First-principles data

crystal	space group	system	theory	remark	calculated band gap [eV]	experiment
AuBe5-type Cu5Lu	-	+2% biaxial strain parallel to (001), zero out-of-plane strain	LDA	-	0.0	-
dipotassium telluride	Fm-3m, no. 225	-	PBE0@PBE	-	3.5	-
Zr2SrBaO6	P4/mmm, no. 123	P4/mmm ordering, 67% unlike pairs	HSE06@PBE	doubtful: the cells may differ in a second way, such as a distortion that only some of them made, so their differences needn't come from the stated change	5.0	-
CuLaNCl	R3m, no. 160	at 6 GPa	HSEsol	-	3.1	-
ordered Hf0.6Ti0.4N	R-3m, no. 166	-	r2SCAN	-	0.0	-
ZrSiC2	P63mc, no. 186	-	LDA	-	0.8	-
ordered CrP0.5As0.5	P-6m2, no. 187	at 6 GPa	PBE	-	0.0	-
cubic BaTiO3	Pm-3m	-	optB88-vdW	-	1.7	band gap 3.41 eV (thermal gap from high-temperature equilibrium conductivity (above 600 C), conductivity minimum vs PO2)
Ga4B2N3P3	P3m1	-	LDA	-	0.0	-
Na4CuPdF8	P-1	-0.8% biaxial strain in the (100) plane	r2SCAN	doubtful	1.2	-
NbZrHfN3	I4mm, no. 107	+1% (001) biaxial strain	PBEsol	-	0.0	-
ordered Ge0.25Si0.75O2	C2, no. 5	-3% strain along the [001] axis, no transverse cell relaxation	LDA	-	4.7	-
Sn2PbBaO6	P4/mmm, no. 123	-	PBEsol	-	1.2	-
Al2Ru	I4/mmm, no. 139	+1% (001) biaxial strain	optB88-vdW	-	0.0	unstrained Al2Ru (Fddd): band gap 0.3 eV (polycrystal, 95% dense, Arrhenius fit of resistivity above 500 K)
Sn3Se5S	-	two-dimensional (2D) nanosheet, in-plane strain: -1%, biaxial	HSE06	doubtful: the step to a band edge, which was taken from another method's bands, may not hold here	1.6	-
InGa4P5	I-4	on the lattice of InGa4As5	PBEsol0	-	2.1	-
Cs2SiF6	Fm-3m	on the lattice of Rb2SiF6	HSE06@PBE	-	9.8	-
rutile titanium(IV) oxide	-	+2.4% biaxial strain parallel to (100), zero out-of-plane strain	GFN1-xTB (tight binding)	-	1.4	unstrained TiO2 (rutile, P42/mnm): band gap 3.0 eV (direct)
anatase HfO2	I41/amd	-	HSE06	-	6.1	HfO2 (phase not stated): band gap 6.0 eV
WSiO4	I-4m2, no. 119	-	PBE	-	1.0	-
ordered GaAs0.5Sb0.5	P3m1, no. 156	-	HSE06	-	0.0	GaAs0.5Sb0.5 (alloy, F-43m): band gap 0.81 eV
ZnMg5O6	C2/m, no. 12	-1% (001) biaxial strain	WC	-	3.4	-
ordered Hf0.75Zr0.25O2	Amm2, no. 38	-	B3LYP	-	6.4	-
Zn2NBr	-	sheet, -1% biaxial strain in its plane	HSE06@PBE	-	1.8	-